DFT results

compound	symmetry	system	functional	remark	result	expt.
orthorhombic-I HfO2	#61	-	hybrid DFT (HSE06)	-	volume 11 Å³/atom	volume = 11.04 Å³/atom (diffraction)
NiO2Pt(11-20) surface	#166	8.5 Å film	PET-OMat-S (machine-learned potential)	not the ground state	surface energy 1.1 J/m2	-
Ge3Si2(001) surface	#141	20.9 Å film, hydrogen-capped	optPBE-vdW	-	ionization energy 4.7 eV	-
CoMg2RhSb2	#15	Ir_Rh defect, 1 in 4	DFT (PBEsol)	-	density of states within about 0.4 eV of the Fermi level 0.551 states/eV per atom; spin polarisation near the Fermi level -1.82 %; net spin moment of the cell 3.619 μB; largest spin moment on one atom 0.833 μB	-
AlAsGa3P3	#6	-	DFT (PBEsol)	-	bulk modulus 81 GPa	-
Ni3Si	I4/mmm	(100) surface, 3.5 Å film	TASK	-	work function 4.2 eV	-
N3Na(11-20) surface	#166	10.9 Å film	DFT (LDA)	doubtful: it includes the strain energy of another functional's geometry	surface energy 0.3 J/m2	-
delafossite CoO2Pt	-	-	OFR2	doubtful	density of states within about 0.4 eV of the Fermi level 0.237 states/eV per atom	-
CaMgP2Se6	-	Mg_P^0 defect in a sheet, 30-atom cell, from the pure elements	AM05	doubtful: it includes the strain energy of another functional's geometry	formation energy 1.9 eV	-
BiCoO3	Pnma	(001) surface, 10.6 Å film	DFT (LDA)	-	work function 4.6 eV	-
Br6CrLiRb2(10-10) surface	#164	12.6 Å film	r2SCAN+rVV10	-	largest spin moment on one atom 2.945 μB	-
CsH2N(110) surface	#11	9.6 Å film	PBEsol+D3(BJ)	doubtful: it includes the strain energy of another functional's geometry	surface energy 0.2 J/m2	-
BiErPd	#216	-	DFT (PBEsol)	-	volume 24 Å³/atom	-
In4P3Sb	#38	As_Sb defect, 1 in 4	DFT (r2SCAN)	-	substitution energy -0.5 eV	-
AuAgF5	C2/c	Zn substituting for Ag, 1 in 4	HSE06+D3(BJ)	doubtful	calculated widest gap near the Fermi level 2.365 eV	-
CGe5Si4	#160	-	DFT (r2SCAN)	-	volume 19 Å³/atom	-